formula & symmetry & system & theory & remark & result & experiment \\
\hline
TiGe3O8 & Immm, No. 71 & at the lattice parameters of SiGe3O8 & DFT-PBEsol & - & lowest q = 0 optical phonon frequency ν_opt (minus sign if imaginary) 82.81 cm⁻¹; ε∞ (isotropic average) 4.931; long-wavelength index of refraction (isotropic average) 2.221 & - \\
NaLiTaNbO6 & C2, No. 5 & - & DFT-PBE & - & E_form -2.60 eV atom⁻¹ & - \\
Lu2ZnS4 & Fd-3m, No. 227 & - & MACE-MPA-0 (machine-learned potential) & - & Voigt–Reuss–Hill shear modulus 29.92 GPa; E_Hill 78.44 GPa; single-crystal elastic constant C11 100.2 GPa; single-crystal elastic constant C12 53.44 GPa; single-crystal elastic constant C44 35.28 GPa; Poisson's ratio (Hill) 0.311 & - \\
WAl & P-6m2, No. 187 & - & PET-OMat-S (machine-learned potential) & without LO-TO splitting & highest-frequency Γ mode without LO–TO splitting 370 cm⁻¹ & - \\
Hf2ZrS6 & C2/m, No. 12 & -4.5% equibiaxial strain in (001) & PBE+D3(BJ) & without LO-TO splitting & highest-frequency Γ mode without LO–TO splitting 349 cm⁻¹ & - \\
HfZrN2 & R-3m, No. 166 & -2.25% biaxial strain in (0001), no Poisson relaxation & DFT-PBEsol & - & mean NN distance 2.213 Å; smallest first-neighbour distance of nitrogen 2.197 Å; maximum distance from N to its first-shell neighbors 2.260 Å & - \\
Mg3ZnO4 & Cmmm & - & PBE+D3(BJ) & doubtful & hole conductivity effective mass (directional harmonic mean) 1.524 mₑ & - \\
SrFeO2 & P4/mmm, No. 123 & - & DFT-PBEsol & - & E_form -1.50 eV atom⁻¹ & - \\
HgGeSe2 & - & two-dimensional (2D) nanosheet & hybrid DFT (HSE06) & doubtful: the step to a band edge, which was taken from another method's bands, may not hold here & calculated lowest direct band-gap energy E_dir 0.613 eV & - \\
Ba2TiSnO6 & P4/mmm & - & DFT-PBE & - & E_form -2.63 eV atom⁻¹ & - \\
GaB5P3As3 & P3m1 & - & rev-vdW-DF2 & - & density of states within about 0.4 eV of the Fermi energy 0.155 states/eV per atom & - \\
platinum dioxide & - & two-dimensional (2D) nanosheet & rSCAN & - & lowest q = 0 optical phonon frequency ν_opt (minus sign if imaginary) 506.0 cm⁻¹ & - \\
Pb4SSe2Te & Cm & -0.75% biaxial strain in the (100) plane & MACE-MPA-0 (machine-learned potential) & - & mean atomic volume 30.6 Å3/atom & - \\
Hf2Zr3CN4 & I4mm & -1% uniaxial strain along [110] & DFT-PBE & - & average transverse strain 0.174 % & - \\
demicheleite-(Cl) (bismuth sulfochloride) & - & -1% equibiaxial strain in (001) & DFT (LDA) & - & average electron effective mass 0.72 mₑ & - \\
Ni5Te8 & P-3m1, No. 164 & - & DFT-PBE & - & calculated density 7.707 g/cm3; mean NN distance 2.608 Å; cell parameter a 7.830 Å; lattice parameter c 5.333 Å; Ni-site bond distance averaged over the first neighbor shell 2.624 Å & - \\
Zr3S2Se4 & P-3m1, No. 164 & at the lattice parameters of Sn3S2Se4 & r2SCAN+D3(BJ) & - & average electron effective mass 0.56 mₑ & - \\
CsCl-type cesium iodide & Pm-3m, No. 221 & - & DFT-PBE & - & calculated bandgap 3.69 eV & band gap 6.2 eV \\
CuAu-ordered InGaSb2 & - & uniaxial [100] strain of +2.4%, laterally clamped & MACE-MPA-0 (machine-learned potential) & - & lowest q = 0 optical phonon frequency ν_opt (minus sign if imaginary) 52.38 cm⁻¹ & - \\
InGaAs2 & R3m, No. 160 & -3% equibiaxial strain in (0001) & PET-OMAD-S+D3(BJ) (machine-learned potential) & - & strain energy 18.25 meV/atom; avg. in-plane stress (+ = tension) -4.082 GPa & - \\
Gd2CoGa4Al4 & P4/mmm & +3.6% shear strain between [110] and [001] & DFT-PBE & - & mean NN distance 2.721 Å; smallest first-neighbour distance of cobalt 2.462 Å; maximum distance from Co to its first-shell neighbors 2.520 Å & - \\
zincblende SiSn & - & - & optB88-vdW & - & hole conductivity effective mass (directional harmonic mean) 0.065 mₑ & - \\
CsCl-type SbIn & Pm-3m & - & DFT (r2SCAN) & - & mean atomic volume 26.9 Å3/atom & SbIn (F-43m): volume 33.98 Å³/atom (diffraction) \\
GeSi3 & R3m & at 4 GPa & SCAN & without LO-TO splitting & highest-frequency Γ mode without LO–TO splitting 527 cm⁻¹ & Si0.75Ge0.25 (diamond-type random alloy, Fd-3m): highest zone-centre phonon 502 cm⁻¹ (film, 300 K, Raman scattering) \\
TiWCo2 & P4/mmm & - & DFT-PBEsol & - & density of states within about 0.2 eV of the Fermi energy 1.002 states/eV per atom; mean carrier speed at the Fermi energy 2.952 10⁵ m/s & - \\
SnSi4C5 & P3m1, No. 156 & +1% equibiaxial strain in (11-20) & SCAN & - & calculated bandgap 0.82 eV & - \\
Fe2PtNi & Pmmm, No. 47 & - & SevenNet-0 (machine-learned potential) & - & bulk modulus K 131 GPa & - \\
MoSeTe & P3m1, No. 156 & - & DFT (LDA) & doubtful & density of states within about 0.2 eV of the Fermi energy 0.274 states/eV per atom & - \\
anatase TiO2 & I41/amd & +1.6% biaxial strain in the (100) plane, other dimensions held & GFN1-xTB (tight binding) & - & strain energy 4.014 meV/atom; avg. in-plane stress (+ = tension) 3.716 GPa & - \\
α-aluminum arsenate & - & uniaxial [0001] strain of +1.6%, laterally clamped & DFT-PBE & - & strain energy 0.798 meV/atom; longitudinal stress in uniaxial tension (+) or compression (−) 1.254 GPa & - \\
GeBi2Te4 & - & sheet & DFT-PBEsol & doubtful & ionization potential 4.70 eV & - \\
Ni4GeSi3 & Pm, No. 6 & - & DFT-PBE & - & mean distance d_avg of the 10 nearest atoms from the Ni site 2.517 Å & - \\